## trigonal hafnium carbide Hf3C2 [P-3m1]
OFR2 results
volume per atom: 14.6 Å^3/atom

## coesite (silicon(IV) oxide), biaxially strained by -2% in the (100) plane
GGA-PBEsol results
average electron effective mass: 0.47 m_0
experiment: SiO2 (amorphous): electron mass = 0.5 m_e (film, tunnelling effective mass, thermally grown thin oxide, Fowler-Nordheim tunnelling)

## TiTa4 [Fmmm]
r2SCAN meta-GGA results
volume per atom: 17.9 Å^3/atom

## rhombohedral indium aluminum antimonide In6AlSb7 [R3m]
PET-OMAD-S (machine-learned potential) results
heat of formation: -0.07 eV per atom

## monoclinic indium digermanate (In2Ge2O7) [C2/m], under an applied pressure of 9 GPa
DFT-LDA results
calculated energy band gap: 2.19 eV
experiment: In2Ge2O7 (C2/m) at ambient pressure: band gap = 4.43 eV

## monoclinic potassium tin oxide K2Sn2O5 [C2/m]
MACE-MPA-0 (machine-learned potential) results
volume per atom: 19.0 Å^3/atom

## SnGeSeTe [Pmmm]
PET-MAD-S 1.6 (machine-learned potential) results
remark: without LO-TO splitting
highest optical phonon frequency at Γ: 113 cm⁻¹

## orthorhombic intermetallic AgAuSn8 [C222]
MS2 results
remark: doubtful: it includes the strain energy of another functional's geometry
heat of formation: -0.07 eV per atom

## orthorhombic In2Fe2SbTe3 [Imm2]
GGA-PBEsol results
total magnetic moment per atom: 0.70 Bohr magnetons per atom

## Ti3MoAl8 [Cm]
PET-OMat-S (machine-learned potential) results
lowest ω_opt(Γ) (< 0 if imaginary): 107.2 cm⁻¹

## tetragonal SrCuSF [P4/nmm]
PBEsol+D3(BJ) results
energy at which optical absorption first reaches 10 per micrometre: 2.846 eV
R(589 nm): 22.52 %
real part of the complex refractive index at 589 nm: 2.802
extinction coefficient k at 589 nm: 0.102
real part of the complex refractive index at 193 nm: 2.135
extinction coefficient k at 193 nm: 0.790

## gallium(III) antimonide (GaSb), (001) in-plane biaxial strain of -2.4%, no out-of-plane cell relaxation
HSE06 hybrid DFT results
calculated energy band gap: 0.96 eV
experiment: unstrained GaSb (sphalerite, F-43m): band gap = 0.72 eV

## tetragonal intermetallic ZrAuIn [P42/mmc]
PET-OMAD-S (machine-learned potential) results
energy relative to the ordered F-43m structure: 303.0 meV atom⁻¹

## tetragonal intermetallic YLuZr6Cu4 [I4mm]
HSEsol results
D(E) averaged from about 0.4 eV below to about 0.4 eV above EF: 0.652 states/eV per atom

## PtHfMoS6 [P3m1]
SCAN results
D(E) averaged from about 0.2 eV below to about 0.2 eV above EF: 0.167 states/eV per atom

## full-Heusler ZrCo2Ga
OFR2 results
total magnetic moment per atom: 0.25 Bohr magnetons per atom

## trigonal In4GaBN6 [P3]
DFT-LDA results
remark: doubtful: it includes the strain energy of another functional's geometry
heat of formation: -0.29 eV per atom

## orthorhombic diniobium pentoxide (Nb2O5) [Pbam]
GGA-PBEsol results
reciprocal of the direction-averaged inverse hole effective mass: 4.655 m_0

## rhombohedral SrPdAs2O6 [R3m]
MACE-MPA-0 (machine-learned potential) results
Hill shear modulus: 17.01 GPa
Young's modulus E in the Hill approximation: 46.25 GPa
Poisson's ratio (Voigt–Reuss–Hill average): 0.359
vL (polycrystal): 4.283 km/s
aggregate shear-wave velocity VS: 2.009 km/s
Debye temperature from elastic wave velocities: 260.2 K

## tetragonal ordered Cd0.4Zn0.6Se [I-4m2], biaxially strained by +1.2% in the (001) plane
RS-DDH results
calculated min. direct gap: 1.885 eV

## tetragonal intermetallic Fe2AgGa3 [P4/mmm], antiferromagnetic order between adjacent (100) planes
EV93 results
D(E) averaged from about 0.4 eV below to about 0.4 eV above EF: 0.758 states/eV per atom
largest local spin magnetic moment μ_spin: 0.870 μ_B

## orthorhombic K2PdF3Cl [Amm2]
SCAN results
remark: doubtful
average electron effective mass: 1.63 m_0

## trigonal Sn3S2Se4 [P-3m1], P-3m1-type order, 17% pairs of dissimilar atoms
rev-vdW-DF2 results
calculated min. direct gap: 0.833 eV

## tetragonal intermetallic Co4Pd5 [I4/mmm]
r2SCAN meta-GGA results
total magnetic moment per atom: 1.04 Bohr magnetons per atom

## monoclinic lanthanum scandium oxide (LaScO3) [P2/c]
GGA-PBEsol results
remark: doubtful
reciprocal of the direction-averaged inverse hole effective mass: 2.256 m_0

## tetragonal potassium beryllium arsenide KBe4As3 [P4/mmm]
r2SCAN meta-GGA results
reciprocal of the direction-averaged inverse hole effective mass: 0.285 m_0

## B2 RhAl [Pm-3m]
PET-MAD-S 1.6 (machine-learned potential) results
volume per atom: 13.2 Å^3/atom

## Hf2VS6 [R-3], at 3 GPa
HSE12s results
largest local spin magnetic moment μ_spin: 1.717 μ_B

## Zr4TiC2Se [P-6m2]
GGA-PBEsol results
heat of formation: -0.84 eV per atom

## cubic Y2O3 [Ia-3]
TPSS results
remark: doubtful: it includes the strain energy of another functional's geometry
heat of formation: -3.67 eV per atom
experiment: formation enthalpy = -1905 kJ/mol, or -3.949 eV/atom (cubic, thermochemical tables)

## C4H5N3O5 [P-1], -3.6% biaxial strain in the (001) plane, other dimensions held
DSH results
calculated min. direct gap: 5.229 eV

## tetragonal ordered K0.5Na0.5TlCl4 [I-4], under uniaxial strain of -3% in the [100] direction
r2SCAN meta-GGA results
average electron effective mass: 0.58 m_0